Simulation summary

We ran DD-r2SCANH with spin-orbit coupling on CsScW2O8 in P-3m1, no. 164 and found that its calculated band gap Eg is 7.8 eV. We ran HSE06 hybrid DFT on niobium oxide tribromide in P-421m, no. 113 and found that its calculated band gap Eg is 3.0 eV. When orthorhombic diantimony triselenide in Pnma, no. 62 is calculated with r2SCAN+rVV10, the calculated band gap Eg is 1.1 eV. Experiment gives it a band gap of 1.2 eV (orthorhombic). We ran r2SCAN meta-GGA on Na2Sn2O5 in Cmcm, no. 63 and found that its calculated band gap Eg is 2.6 eV. We ran HSE06 hybrid DFT on Li2HgSiTe4 in I-4 and found that its calculated band gap Eg is 2.4 eV. We ran HSE06 hybrid DFT on CsCu2Cl3 in Cmcm and found that its calculated band gap Eg is 3.7 eV. In experiments on CsCu2Cl3 (Cmcm), the optical gap is 4.33 eV (film, 90 K, optical absorption). We ran r2SCAN meta-GGA on hafnium monophosphide in Fm-3m, no. 225 and found that its calculated band gap Eg is 0.0 eV. When Na2POS2 in C2/m, no. 12 is calculated with HSE06 hybrid DFT, the calculated band gap Eg is 4.2 eV. We ran HSE06 hybrid DFT on SrRuH8 in P21/m, no. 11 and found that its calculated band gap Eg is 3.8 eV. When Cd4P2Se in P42/nmc, no. 137 is calculated with HSE06 hybrid DFT, the calculated band gap Eg is 0.7 eV. We ran HSE06 hybrid DFT on BeSn2OF4 in P-1, no. 2 and found that its calculated band gap Eg is 4.0 eV. When LaTiN2 in R-3m, no. 166 is calculated with r2SCAN+rVV10, the calculated band gap Eg is 0.0 eV. When TlSnF3 in R3m, no. 160 is calculated with G0W0 with spin-orbit coupling, the calculated band gap Eg is 4.5 eV. We ran r2SCAN+rVV10 on Na3CuI4 in I-43m, no. 217 (nonmagnetic calculation) and found that its calculated band gap Eg is 2.7 eV. We ran r2SCAN meta-GGA on NaZrReH6 in F-43m, no. 216 and found that its calculated band gap Eg is 2.2 eV. We ran GW (G₀W₀@r2SCAN) on Ac2GeCl2 in P-3m1 (start: r²SCAN) and found that its calculated band gap Eg is 1.3 eV.